DFT results

Sr3Pr2UP6 in C2/m was studied in r2SCAN+rVV10, where its electron occupation of the 5d subshell per praseodymium atom equals 2.0, its electron occupation of the 6d subshell per uranium atom equals 3.0, its electron occupation of the 5f subshell per uranium atom equals 2.7, its occupied U 5f band center relative to the valence band maximum equals -0.68 eV, its electron occupation of the 3p subshell per phosphorus atom equals 4.1 and its occupied P 3p band center relative to the valence band maximum equals -1.31 eV. Within r²SCAN, Al2CoTi in P4/mmm is found to have an ε_2^inter(0.5 eV) of 75, an ε_2^inter(0.75 eV) of 38, an ε_2^inter(1 eV) of 29, an ε_2^inter(1.25 eV) of 24, an ε_2^inter(1.5 eV) of 21 and an ε_2^inter(2 eV) of 16. Within r²SCAN, Ca2Co3Rh2B4 in Fmmm is found to have a mean net atomic charge of Ca from Bader analysis of 1.38 e, a mean net atomic charge of Co from Bader analysis of -0.14 e, a mean net atomic charge of Rh from Bader analysis of -0.43 e and a mean net atomic charge of B from Bader analysis of -0.37 e. Pd8SiAs2 in C2/m was studied in r²SCAN, where its D(E_F) equals 0.35 per eV per atom. Within r²SCAN, Rh3Se4 in P-1 is found to have a volume per atom of 18.5 Å3/atom. SrMg3Pd2 in P6/mmm was studied in r²SCAN, where its worst-axis ρ_0λ equals 19.3 ×10⁻¹⁶ Ω m². Y4SiSeS2 in P2/m was studied in r²SCAN, where its modulus of rigidity (G) equals 54.3 GPa, its E equals 134 GPa, its Poisson's ratio equals 0.23, its density ρ equals 4.77 g/cm3, its bulk modulus equals 83.2 GPa and its A^U equals 0.72. Within r2SCAN+rVV10, K2Zn3Cl8 in C2/m is found to have a formation energy per atom of -1.67 eV atom⁻¹. Within r²SCAN, Ba2B2O5 in P-1 is found to have an incompressibility of 51 GPa. FrN3H8 in C222_1 was studied in r2SCAN+rVV10, where its conduction-band density-of-states effective mass equals 0.41 m_0, its electron effective density of states (Nc) at room temperature equals 6.5e+18 cm^-3, its energy distance from the lowest conduction band to the next equals 2.08 eV, its hole effective mass m_h* equals 7.3 m_0, its valence-band density-of-states effective mass equals 10 m_0 and its 300 K effective density of valence-band states N_V equals 8.2e+20 cm^-3. Sr3P2O8 in P2_1/c was studied in r²SCAN, where its volume per atom equals 17.6 Å3/atom. In the lab, Sr3P2O8 (R-3m) shows a volume of 12.76 Å³/atom (300 K, diffraction). AlCu2NiSc4 in R-3m was studied in r²SCAN, where its volume per atom equals 17.2 Å3/atom.